Simulation summary

formula; symmetry; measured; method; mean atomic volume [Å^3/atom]
In5AlN4As2; Cm; -; PBE; 18.6
α-MoSi2; I4/mmm, tetragonal; volume 13.42 Å³/atom (diffraction); SevenNet-l3i5 (machine-learned potential); 13.6
WMoSe4; C2/m; -; PET-OMAD-S+D3(BJ) (machine-learned potential); 18.7
Al2PAs; R3m, rhombohedral; -; PBE; 22.2
LiVO3; C2/c, monoclinic; -; MACE-MPA-0 (machine-learned potential); 16.5
Mn4Fe8CoNi3; I4mm; -; r²SCAN; 12.0
BiTaS4; Cm, monoclinic; -; PBE+D3(BJ); 22.3
γ-Nb4N3; I4/mmm; -; PBEsol; 11.6
TaNbW2S7O; Cm, monoclinic; -; PBE; 18.6
FeRh2Sb; I4/mmm; -; MACE-MPA-0 (machine-learned potential); 15.2
HfZrCl8; P2, monoclinic; -; optB88-vdW; 26.8
Cd4TeSe3; P-43m, cubic; -; PBE+D3(BJ); 30.5
Ni2Cu; P-3m1, trigonal; -; MEAM (force field); 11.2
Sc4Al3GaO12; R3, rhombohedral; -; SevenNet-l3i5 (machine-learned potential); 10.5
SnSi2; Imma, orthorhombic; -; PET-OMAD-S (machine-learned potential); 24.0
Si3Ge; P-4m2; -; GFN1-xTB (tight binding); 22.6
CuAu-ordered Ga2SbAs; P-4m2, tetragonal; -; MACE-MPA-0 (machine-learned potential); 26.7
Pb2SnSiO6; R-3, rhombohedral; -; SevenNet-0 (machine-learned potential); 12.0
WMoS2Se2; Pm, monoclinic; -; MACE-MPA-0+D3(BJ) (machine-learned potential); 18.8
half-Heusler LiMgAs; -; -; PBEsol; 19.4
bcc Cr; -; volume 11.99 Å³/atom (diffraction); PBEsol; 11.2
Sc2Ge4TaNbO16; C2, monoclinic; -; SevenNet-l3i5+D3(BJ) (machine-learned potential); 10.2
Rb2Cu2Cl3Br3; Cm, monoclinic; -; PBEsol; 25.7
InAlN2; Pmn21; -; LAK; 13.0